{"formula": "Sr2InNbO6", "sg": "P21/c", "xc": "PBE0", "lattice parameter a [Å]": 5.716, "b-axis lattice constant [Å]": 5.758, "c-axis length [Å]": 9.918, "angle β between lattice vectors a and c [deg]": 125.27, "observed": "a = 5.735, b = 5.742 Å (neutron powder diffraction, on the paper's own axes)"}
{"formula": "B2 CoAl", "sg": "Pm-3m", "xc": "HSE06 hybrid DFT", "lattice parameter a [Å]": 2.877, "observed": "a = 2.86 Å (CsCl type)"}
{"formula": "AsSeI", "sg": "P2_1/c, #14", "xc": "BLYP", "remark": "it relaxed far from the starting structure", "lattice parameter a [Å]": 13.424, "b-axis lattice constant [Å]": 5.060, "c-axis length [Å]": 21.332, "angle β between lattice vectors a and c [deg]": 145.84}
{"formula": "D022 niobium trialuminide", "xc": "DFT (PBE)", "lattice parameter a [Å]": 3.852, "c-axis length [Å]": 8.635, "observed": "a = 3.841, c = 8.609 Å (D0_22)"}
{"formula": "infinite-layer LaNiO2", "xc": "B3LYP", "lattice parameter a [Å]": 4.018, "c-axis length [Å]": 3.378, "observed": "a = 3.958, c = 3.363 Å (infinite-layer tetragonal, 300 K, powder XRD)"}
{"formula": "titanium trisulfide", "sg": "P2_1/m, #11", "xc": "revTPSS", "remark": "it relaxed far from the starting structure", "lattice parameter a [Å]": 5.010, "b-axis lattice constant [Å]": 3.395, "c-axis length [Å]": 10.396, "angle β between lattice vectors a and c [deg]": 94.33, "observed": "a = 4.973, b = 3.405, c = 8.815 Å (powder XRD at room temperature, on the paper's own axes)"}
{"formula": "HfPtSn", "sg": "F-43m", "xc": "HSEsol", "lattice parameter a [Å]": 6.291, "observed": "a = 6.31 Å (diffraction)"}
{"formula": "cubic boron antimonide", "xc": "rev-vdW-DF2", "lattice parameter a [Å]": 5.258}
{"formula": "SrIn2O4", "sg": "Pnma", "xc": "revPBE+D3", "lattice parameter a [Å]": 9.881, "b-axis lattice constant [Å]": 3.298, "c-axis length [Å]": 11.584, "observed": "a = 9.809, b = 3.265, c = 11.449 Å (diffraction, on the paper's own axes)"}
{"formula": "perovskite potassium cobalt fluoride", "sg": "Pm-3m, #221", "xc": "r²SCAN+rVV10", "lattice parameter a [Å]": 4.032, "observed": "a = 4.069 Å"}
{"formula": "Ba2ZnV2O8", "sg": "P2_1/c, #14", "xc": "PBE0", "lattice parameter a [Å]": 7.983, "b-axis lattice constant [Å]": 16.234, "c-axis length [Å]": 6.153, "angle β between lattice vectors a and c [deg]": 90.37}
{"formula": "NaCl-type calcium telluride", "xc": "revTPSS", "lattice parameter a [Å]": 6.376, "observed": "a = 6.358 Å (cubic)"}
{"formula": "orthorhombic YF3", "sg": "Pnma", "xc": "HSE06+D3", "lattice parameter a [Å]": 6.328, "b-axis lattice constant [Å]": 6.833, "c-axis length [Å]": 4.372, "observed": "a = 6.367, b = 6.858, c = 4.393 Å (orthorhombic beta-YF3 type, 293 K, Pnma setting, X-ray diffraction, on the paper's own axes)"}
{"formula": "galenobismutite (PbBi2S4)", "xc": "HSE06 hybrid DFT", "remark": "it relaxed far from the starting structure", "lattice parameter a [Å]": 12.303, "b-axis lattice constant [Å]": 4.035, "c-axis length [Å]": 14.778, "observed": "a = 11.79, b = 4.1, c = 14.59 Å (diffraction, on the paper's own axes)"}
{"formula": "Ba4Cu3Ge20", "sg": "Pm-3n", "xc": "PBE+D3", "lattice parameter a [Å]": 10.667, "observed": "a = 10.676 Å (diffraction)"}
{"formula": "permingeatite (Cu3SbSe4)", "xc": "r2SCAN meta-GGA", "lattice parameter a [Å]": 5.664, "c-axis length [Å]": 11.286, "observed": "a = 5.65, c = 11.24 Å (polycrystal, 97.8% dense, powder XRD)"}
{"formula": "AuTeI", "sg": "P21/c", "xc": "optB86b-vdW", "lattice parameter a [Å]": 7.184, "b-axis lattice constant [Å]": 7.631, "c-axis length [Å]": 7.403, "angle β between lattice vectors a and c [deg]": 105.51, "observed": "a = 7.313, b = 7.624, c = 7.255 Å (crystal structure determination, on the paper's own axes)"}
{"formula": "CaFe4Sb12", "sg": "Im-3, #204", "xc": "B3LYP", "lattice parameter a [Å]": 9.446, "observed": "a = 9.171 Å (skutterudite)"}
{"formula": "rock-salt lead telluride", "xc": "r²SCAN-L", "lattice parameter a [Å]": 6.556, "observed": "a = 6.462 Å (rocksalt, 300 K)"}
{"formula": "In2BP3O12", "sg": "P63/m", "xc": "B3LYP", "lattice parameter a [Å]": 8.329, "c-axis length [Å]": 7.873, "observed": "a = 8.17, c = 7.737 Å (293 K, diffraction)"}
{"formula": "AlB2-type YB2", "sg": "P6/mmm", "xc": "vdW-DF-cx", "lattice parameter a [Å]": 3.286, "c-axis length [Å]": 3.837, "observed": "a = 3.3 Å (AlB2 type)"}
{"formula": "A15 Ti3Au", "xc": "r²SCANh", "lattice parameter a [Å]": 5.084, "observed": "a = 5.094 Å (A15)"}
{"formula": "V", "sg": "Im-3m", "xc": "vdW-DF3-opt2", "lattice parameter a [Å]": 2.971, "observed": "a = 3.02 Å (cubic)"}
{"formula": "columbite-type calcium metaniobate", "xc": "vdW-DF3-opt2", "lattice parameter a [Å]": 14.990, "b-axis lattice constant [Å]": 5.770, "c-axis length [Å]": 5.219, "observed": "a = 14.981, b = 5.749, c = 5.224 Å (powder, X-ray diffraction, on the paper's own axes)"}